DFT results

Formula & Space group & Method & Cell volume per atom [Å³ per atom] & experimental value \\
\hline
Cs2Fe2IBr5 & Cm & SevenNet-l3i5 (machine-learned potential) & 42.4 & - \\
tetragonal CuFe$_2$Zr$_3$ & P4/mmm, tetragonal & EAM (force field) & 15.8 & - \\
monoclinic ordered In$_{0.25}$Ga$_{0.75}$Se$_{0.875}$S$_{0.125}$ & Cm, monoclinic & PET-OMat-S+D3(BJ) (machine-learned potential) & 25.5 & - \\
SrRuGa & P4/nmm & GGA-PBEsol & 23.1 & - \\
tetragonal PbSSe$_2$Sn$_3$Te & I4/mmm, tetragonal & r²SCAN & 28.6 & - \\
Si4GeSn3 & Cm & r²SCAN & 25.7 & - \\
monoclinic Ge$_2$In$_4$Sr$_3$ & C2/m, monoclinic & r²SCAN & 28.5 & - \\
monoclinic Ga$_2$Ge$_2$Y$_3$ & C2/m, monoclinic & BEEF-vdW & 22.4 & - \\
hexagonal Bi$_2$PdY$_6$ & P$\bar{6}$2m, hexagonal & r²SCAN & 28.6 & - \\
orthorhombic Cu$_2$Se$_2$SiTe$_2$Zn & Fmm2, orthorhombic & HSE & 24.1 & - \\
tetragonal Al$_2$Ba$_3$O$_6$ & I4/mmm, tetragonal & rigid-ion Morse (force field) & 14.7 & - \\
orthorhombic RhZr & Cmcm, orthorhombic & GGA-PBEsol & 17.6 & RhZr (Pm-3m): volume = 17.89 Å³/atom (diffraction) \\